At the DFT-r2SCAN level, B3As2P (Imm2) shows a computed E_g of 1.30 eV.

According to DFT-HSE06, HgCd7Te8 (mercury cadmium telluride) (F-43m) has a computed E_g of 1.28 eV.

According to DFT-HSE06, CsSb (cesium monoantimonide) (P2_12_12_1) has a computed E_g of 1.11 eV. Experiment gives it a band gap of 0.8 eV.

At the DFT-PBEsol level, Cr3Ir2Au2 (I4/mmm) shows a computed E_g of 0.00 eV.

At the DFT-HSE06 level, Ga2Al4CrV4SiO24 (P1) shows a computed E_g of 3.06 eV.

At the DFT-HSE06 level, MoTe5O18 (P-3) shows a computed E_g of 3.16 eV.

According to DFT-r2SCAN, Ba2AuN (R-3m) has a computed E_g of 0.76 eV.

At the r2SCAN+U level, VO2 (vanadium dioxide) (I4/m) shows a computed E_g of 0.80 eV. Experimentally, VO2 (monoclinic) has a band gap of 0.7 eV (semiconducting phase below 68 C).

According to DFT-HSE06, Ca(OH)2 (P-3m1) has a computed E_g of 6.03 eV.

At the r2SCAN+rVV10 level, In4GeTe3Se (Pa-3) shows a computed E_g of 0.99 eV.

According to DFT-HSE06, Cs2ZnTiTe4 (cesium zinc titanium telluride) (Fddd) has a computed E_g of 2.10 eV.

At the DFT-HSE06 level, ScAl6BC6 (R-3m) shows a computed E_g of 1.30 eV.

At the DFT-r2SCAN level, NaLiZn4Ta4F30 (P2/c) shows a computed E_g of 4.99 eV.

According to DFT-HSE06, Cs2Pr6MgBr20 (cesium praseodymium magnesium bromide) (Fm-3m) (remark: 4f levels left out) has a computed E_g of 1.47 eV.

According to G0W0 with spin-orbit coupling, CsSc3Te5 (C2/m) has a computed E_g of 1.29 eV.

At the r2SCAN+rVV10 level, intermetallic Sr20Ag33 (Cm) shows a computed E_g of 0.00 eV.

According to an optimally tuned hybrid with spin-orbit coupling, HgCdS2 (mercury cadmium sulfide) (P3m1) has a computed E_g of 1.45 eV.

According to DD-RSH-CAM with spin-orbit coupling, GaAl2N3 (gallium aluminum nitride) (Cc) has a computed E_g of 5.43 eV. Measurements on GaAl2N3 (alloy, P63mc) find a band gap of 4.87 eV (film, optical transmittance and reflectance).

According to DFT-HSE06, chalcopyrite InAlAs2 has a computed E_g of 1.57 eV.

According to G0W0 with spin-orbit coupling, cristobalite-type boron arsenate has a computed E_g of 8.30 eV.

According to r2SCAN+rVV10, Na4PtO2(OH)2 (Cmmm) has a computed E_g of 1.28 eV.

According to DFT-HSE06, NiTi11O24 (nickel titanium oxide) (Immm) has a computed E_g of 1.46 eV.

At the DFT-HSE06 level, PbHg10TcSe4S8 (P1) shows a computed E_g of 0.48 eV.

At the DFT-HSE06 level, diopside (CaMgSi2O6) (C2/c) shows a computed E_g of 7.03 eV.